[PBEsol] Ti3Al3C5 in P63/mmc: atomic volume = 10.6 Å³ per atom
[SevenNet-0 (machine-learned potential)] MnPtNi2 in Pmm2, (010) in-plane biaxial strain of -1.6%: atomic volume = 12.4 Å³ per atom
[PBEsol] Ta3V3GaGe in R3: atomic volume = 15.0 Å³ per atom
[MACE-MPA-0 (machine-learned potential)] In3GaO6 in R-3, ordering with R-3 symmetry, 50% of pairs unlike: atomic volume = 12.4 Å³ per atom
[SevenNet-0 (machine-learned potential)] NiFe in R-3m: atomic volume = 11.3 Å³ per atom [expt.: NiFe (P4/mmm): volume = 11.49 Å³/atom (diffraction)]
[PBE] HfTaVN3 in P3m1: atomic volume = 10.4 Å³ per atom
[PBEsol] EuTiO3 in Pm-3m, P = 3 GPa: atomic volume = 11.5 Å³ per atom [expt.: EuTiO3 (Pm-3m) at ambient pressure: volume = 11.91 Å³/atom (diffraction)]
[PBE] Mg2Zn2S3Se in P1, ordering with P1 symmetry, 50% of pairs unlike (remark: doubtful: it relaxed to a cell whose proportions differ from the given one's by over 8%): atomic volume = 22.4 Å³ per atom
[MACE-MPA-0 (machine-learned potential)] HfSiN2O in Cm: atomic volume = 14.3 Å³ per atom
[PET-MAD-S 1.6 (machine-learned potential)] Hg2Be3S4Se in R3m: atomic volume = 19.0 Å³ per atom
[PBE] Mn3CuAu2Sn2 in Amm2: atomic volume = 17.0 Å³ per atom
[PBEsol] BaPb in Cmcm, (001) in-plane biaxial strain of -1.6%: atomic volume = 39.4 Å³ per atom
[SevenNet-l3i5+D3(BJ) (machine-learned potential)] MoSSe in P-6m2, -1% uniaxial strain along [0001]: atomic volume = 18.3 Å³ per atom
[PBE] Al3N2P in P3m1: atomic volume = 13.6 Å³ per atom
[PET-OMAD-S (machine-learned potential)] Y2AgO4 in I4/mmm, at 16 GPa: atomic volume = 11.8 Å³ per atom
[PBE+U] Mn2Ge2O7 in C2/m: atomic volume = 12.6 Å³ per atom
[GFN1-xTB (tight binding)] ZrTi3O8 in P-4m2, +3% [001] uniaxial strain: atomic volume = 11.1 Å³ per atom
[PBE] AgAsPCl in Pm, P = 1.5 GPa: atomic volume = 20.6 Å³ per atom
[SevenNet-l3i5 (machine-learned potential)] Mg2CdZnO4 in C2/m: atomic volume = 10.8 Å³ per atom
[LDA] Sb2OSe2 in P4/nmm: atomic volume = 21.3 Å³ per atom
[PBE+U] Mn4TiSnO8 in I-4m2: atomic volume = 12.4 Å³ per atom
[r2SCAN] TaNbN2 in P3m1, at 2.5 GPa: atomic volume = 12.9 Å³ per atom
[EAM (force field)] ZrPd5 in F-43m: atomic volume = 16.5 Å³ per atom
[PBEsol] SiO2 in Fd-3m: atomic volume = 17.1 Å³ per atom [expt.: volume = 15.04 Å³/atom (diffraction)]
[PET-OMAD-S (machine-learned potential)] Hf3Ti2N5 in R-3m, (0001) in-plane biaxial strain of -0.75%: atomic volume = 10.5 Å³ per atom
[PBEsol] Ga3AlO6 in Cm, +2% [010] uniaxial strain: atomic volume = 10.3 Å³ per atom
[PBE+D3(BJ)] Mg3Zn2S5 in I4/mmm: atomic volume = 16.6 Å³ per atom
[r2SCAN] L21 TiNi2In: atomic volume = 14.0 Å³ per atom
[PBEsol] BaPbHfZrO6 in Pmmm, (001) in-plane biaxial strain of +1.5%: atomic volume = 14.6 Å³ per atom
[PBEsol] Al12P6BiSb4As in Cm: atomic volume = 24.3 Å³ per atom
[PET-OMat-S (machine-learned potential)] Hf3ZrN4 in Cmmm: atomic volume = 11.8 Å³ per atom
[PBEsol] MgZn3S2Se2 in P3m1, P = 8 GPa: atomic volume = 19.6 Å³ per atom